Benchmark for C4H10INO (P21/c)

### Volume
| source | value | notes |
|---|---|---|
| experiment | 10.38 Å³/atom | 294 K, diffraction |
| r²SCAN+rVV10 | 9.86 Å³/atom | calculated |